First-principles data

With DFT (LDA), we obtain for Mo$_{5}$CrN$_{6}$ in C2/m, no. 12 (-2% isotropic strain within the (001) plane) a density of states within about 0.4 eV of the Fermi level of 0.547 states/eV per atom. With DFT-PBE, we obtain for MgIn$_{2}$As$_{2}$ in R$\bar{3}$m, no. 166 a bulk modulus of 47 GPa. Calculations on Pd2RuCoGe2 in P-6m2 with DFT-PBE yield a density of states within about 0.2 eV of the Fermi level of 0.815 states/eV per atom, a spin polarisation near the Fermi level of -12.83 % and a largest spin moment on one atom of 0.245 μB. With DFT-PBE, we obtain for Pb$_{2}$SnTiO$_{6}$ in R3m, no. 160 ((0001) in-plane biaxial strain of +2%, no out-of-plane cell relaxation) (remark: without LO-TO splitting) a highest zone-center phonon frequency of 695 cm-1. With MACE-MPA-0 (machine-learned potential), we obtain for TaNb$_{3}$C$_{2}$N$_{2}$ in R$\bar{3}$m, no. 166 a volume of 11 Å³/atom. Calculations on BaPd$_{2}$As$_{2}$ in P4/mmm, no. 123 with DFT-r2SCAN yield a lattice constant a of 4.375 Å, a lattice constant c of 5.814 Å, a density of 7.460 g/cm³ and a mean distance to the nearest neighbour of 2.741 Å. As measured, it has a = 4.346, c = 5.758 Å (CeMg2Si2 type). Calculations on Ba$_{3}$SnS$_{5}$ in I4/mcm, no. 140 (+2% isotropic strain within the (001) plane) with DFT-PBEsol yield a calculated band gap of 1.6 eV. Calculations on Ru$_{2}$Si in P6$_{3}$/mmc, no. 194 (pressure: 6 GPa) with DFT-PBEsol yield a calculated band gap of 0.0 eV. Calculations on NaCl-type SrO with PBE0 yield a calculated band gap of 5.6 eV. In the lab, SrO (Fm-3m) shows a band gap of 5.8 eV. With MACE-MPA-0 (machine-learned potential), we obtain for InGaAlAs$_{3}$ in P3m1, no. 156 a lowest optical phonon at the zone centre (negative if imaginary) of 45.23 cm⁻¹. Calculations on δ-WN (+3% isotropic strain within the (0001) plane) with DFT-PBEsol (remark: doubtful: the k-mesh, or the interpolation on it, may be too coarse) yield a density of states within about 0.2 eV of the Fermi level of 0.502 states/eV per atom. Calculations on SnMn3O7 in P21/m with PBE+U yield a volume of 11 Å³/atom. With DFT-PBE, we obtain for 2H-ScCuO2 in P63/mmc (+0.8% biaxial strain in the (0001) plane) a lattice constant a of 3.275 Å, a lattice constant c of 11.41 Å, a density of 4.400 g/cm³, a mean distance to the nearest neighbour of 1.918 Å, a shortest distance from Sc to its first shell of neighbours of 2.144 Å and a longest distance from Sc to its first shell of neighbours of 2.144 Å. Experimentally, unstrained ScCuO2 (P63/mmc) has a = 3.216, c = 11.407 Å (100 K, diffraction). With DFT-r2SCAN, we obtain for TaZrC in P3m1, no. 156 a calculated band gap of 0.0 eV. Calculations on AlB$_{2}$P$_{3}$ in Cmcm, no. 63 (pressure: 1.5 GPa) with rev-vdW-DF2 yield a calculated smallest direct gap of 0.566 eV. Calculations on Ga$_{3}$PAs$_{2}$ in P3m1, no. 156 with DFT (LDA) yield a hole mass (harmonic mean over directions) of 0.083 m_e. With DFT-PBEsol, we obtain for H$_{4}$PF in P6$_{3}$mc, no. 186 (remark: doubtful) a hole mass (harmonic mean over directions) of 4.098 m_e. Calculations on HfZrTi2O8 in Cm (-3% uniaxial strain along [010], other dimensions held) with DFT-r2SCAN yield a lowest optical phonon at the zone centre (negative if imaginary) of 99.12 cm⁻¹, a mean electronic relative permittivity of 4.502 and a long-wavelength refractive index (mean over directions) of 2.122. Calculations on Mo$_{2}$PTe$_{2}$ in R$\bar{3}$m, no. 166 with r2SCAN+rVV10 yield a net magnetic moment of 0.2 μB/atom. Calculations on TaNb3Co8 in P3m1 (spins ferromagnetic) with DFT (LDA) (remark: doubtful) yield a net magnetic moment of 0.0 μB/atom. Calculations on rock-salt TiN in Fm-3m (-2% biaxial strain in the (110) plane) with GFN1-xTB (tight binding) yield a volume of 9 Å³/atom. As measured, unstrained TiN (Fm-3m) has a volume of 9.51 Å³/atom (diffraction). With MACE-MPA-0 (machine-learned potential), we obtain for AlIn$_{2}$GaS$_{6}$ in R3, no. 146 an elastic constant C44 of 11.47 GPa, a Poisson's ratio (Hill average) of 0.390, a longitudinal speed of sound in a polycrystal of 4.710 km/s, a transverse speed of sound in a polycrystal of 1.998 km/s and an elastic Debye temperature of 246.4 K. With GLLB-SC, we obtain for CdZnSe2 in P3m1 (on the lattice of CdZnS2) a hole mass (harmonic mean over directions) of 0.354 m_e. Calculations on a 2D sheet of Sb$_{2}$Se$_{3}$ (biaxial in-plane strain ε = -2%) with DFT-HSE06 yield an ionization energy of 5.5 eV. Calculations on InCu$_{7}$O$_{4}$ in C2/m, no. 12 (uniaxially strained by -1% along [001]) with MACE-MPA-0+D3(BJ) (machine-learned potential) yield an energy relative to the unstrained cell of 0.073 meV/atom and a uniaxial stress, positive in tension of -0.175 GPa. Calculations on Cr$_{6}$C$_{5}$ in C2/m, no. 12 with DFT-r2SCAN yield a volume of 9 Å³/atom. With WC, we obtain for VCl$_{2}$ in C2/m, no. 12 (-3% isotropic strain within the (001) plane) a net magnetic moment of 0.0 μB/atom. With PET-MAD-S 1.6 (machine-learned potential), we obtain for SiTi in Fm$\bar{3}$m, no. 225 (-1% isotropic strain within the (001) plane) an energy relative to the unstrained cell of 3.200 meV/atom and a mean in-plane stress, positive in tension of -3.324 GPa. With PBE+D3(BJ), we obtain for HfWS$_{2}$Se$_{2}$ in P3m1, no. 156 (pressure: 0.5 GPa) a volume of 20 Å³/atom. Calculations on WTiS$_{4}$ in Imma, no. 74 (pressure: 10 GPa) with DFT-PBEsol yield a density of states within about 0.4 eV of the Fermi level of 0.449 states/eV per atom. With DFT (LDA), we obtain for SnGe$_{2}$S$_{3}$ in P3m1, no. 156 a bulk modulus of 54 GPa. Calculations on GdPt$_{3}$ in Pm$\bar{3}$m, no. 221 with DFT-PBEsol yield a volume of 17 Å³/atom. Experimentally, it has a volume of 17.12 Å³/atom (diffraction).